According to TASK, LiKSO4 [I-4, no. 82] (remark: doubtful) has a hole mass (harmonic mean over directions) of 8.960 m_e.

At the mBJ level, CdMnSe2 [Cm, no. 8] (-1.6% biaxial strain in the (001) plane) (remark: doubtful) shows a hole mass (harmonic mean over directions) of 0.660 m_e.

At the LDA level, AlS [Pnnm] shows a hole mass (harmonic mean over directions) of 0.805 m_e.

At the r2SCAN level, Na2LiCa6N3S3 [C2/m] shows a hole mass (harmonic mean over directions) of 0.607 m_e.

At the PBEsol level, PbBiPO6 [P312, no. 149] shows a hole mass (harmonic mean over directions) of 0.731 m_e, a shear modulus (Hill average) of 41.57 GPa, a Young's modulus (Hill average) of 110.6 GPa, an elastic constant C11 of 224.8 GPa and an elastic constant C12 of 133.2 GPa.

According to r2SCAN, Ga2AlB2N5 [R3m, no. 160] (at 6 GPa) has a hole mass (harmonic mean over directions) of 0.711 m_e.

According to LDA, BaCuSF [P4/nmm, no. 129] has a hole mass (harmonic mean over directions) of 0.852 m_e.

According to r²SCAN+D3(BJ), γ-SeO2 (-1% biaxial strain in the (001) plane) has a hole mass (harmonic mean over directions) of 2.513 m_e, an energy relative to the unstrained cell of 1.083 meV/atom and a mean in-plane stress, positive in tension of -0.981 GPa.

In the lab, MoSe2 (P63/mmc) shows a hole mass of 0.6 m_e (monolayer, 80 K, micro-ARPES). At the SOGGA11 level, MoSe2 [P-6m2, no. 187] (at 4 GPa) shows a hole mass (harmonic mean over directions) of 1.021 m_e.

At the r²SCAN+rVV10 level, YOI [R-3m, no. 166] shows a hole mass (harmonic mean over directions) of 0.705 m_e.

According to GLLB-SC, Ga2AlP3 [Cm, no. 8] (at 3 GPa) has a hole mass (harmonic mean over directions) of 0.366 m_e.

According to PBEsol, SrAg2GeS4 [Pmn21, no. 31] (+1.5% biaxial strain in the (100) plane) has a hole mass (harmonic mean over directions) of 1.024 m_e, an energy relative to the unstrained cell of 0.854 meV/atom and a mean in-plane stress, positive in tension of 0.432 GPa.

At the PBEsol level, antiperovskite Li3SeH shows a hole mass (harmonic mean over directions) of 0.439 m_e.

According to r²SCAN+rVV10, CuSc2AlO5 [P3m1, no. 156] (remark: doubtful) has a hole mass (harmonic mean over directions) of 3.665 m_e.

At the rVV10 level, SnSc6Te10 [R-3m, no. 166] (remark: doubtful: the gap is so narrow that the bands may be inverted) shows a hole mass (harmonic mean over directions) of 0.513 m_e.

At the LDA level, Pb6SSe4Te [P3m1, no. 156] (remark: doubtful) shows a hole mass (harmonic mean over directions) of 0.128 m_e.